Computed values

Within HSE06 with spin-orbit coupling where it matters, at 300 K, InAlO3 in P63/mmc is found to have an electron density-of-states effective mass (HSE06) of 0.30 m_e.
Within vdW-DF3-opt2, HfGeTe4 in Cmc21 is found to have a formation enthalpy of -0.5 eV atom⁻¹.
Within DFT (LDA), Hf3SnN (130) in Cmcm is found to have a vacuum work function of 4.2 eV.
Within DFT-r2SCAN, YNiAg in Cmcm is found to have a volume of 19 A^3/atom.
Within the study of a defect (r2SCAN, against HSE06's band edges), interstitial nitrogen in InSb (indium antimonide) is found to have a defect formation energy at mid-gap under the most favorable growth conditions of 3.70 eV and an interstitial E_f at EF = Eg/2 (elemental chemical potential) of 2.67 eV.
Sc9Al3O2 in P-3m1 was studied in DFT-PBEsol, where its formation enthalpy equals -1.2 eV atom⁻¹.
Within r2SCAN with the RPA's correction, a neutral vacancy on the iridium sublattice in RuIr2 in P-3m1 is found to have a RPA-corrected iridium vacancy formation energy of 2.52 eV.
Within r2SCAN+rVV10, Ag2BeSnS4 in I-42m is found to have a volume of 21 A^3/atom.
Sr2Pd2Sn in C2/c was studied in r2SCAN+rVV10, where its density equals 6.71 g/cm³, its cohesive energy (E_coh) equals 4.01 eV atom⁻¹ and its electronic density of states at the Fermi level N(EF) equals 0.647 per eV per atom.
Within a learned potential, at 300 K with vibrations, on a structure that the potential relaxed and DFT didn't, C40 niobium disilicide is found to have a vibrationally corrected equilibrium volume at 300 K (machine learning interatomic potential) of 14.57 A^3/atom. Experiment gives it a volume of 14.60 Å³/atom (diffraction).
Interstitial helium in Hf12TiN7 in R-3 was studied in DFT-r2SCAN, where its binding energy of a single interstitial He atom equals -2.92 eV, its relaxation volume of one He interstitial equals 5.0 Å3 and its M_tot(host cell + one He atom) − M_tot(host cell) equals 0.00 μ_B.
Mn3Co4Al in I4/mmm was studied in DFT-r2SCAN, where its density equals 7.79 g/cm³, its signed distance to the hull of all other phases (positive above) equals 45 meV atom⁻¹, its cohesive energy (E_coh) equals 4.25 eV atom⁻¹ and its electronic density of states at the Fermi level N(EF) equals 0.52 per eV per atom.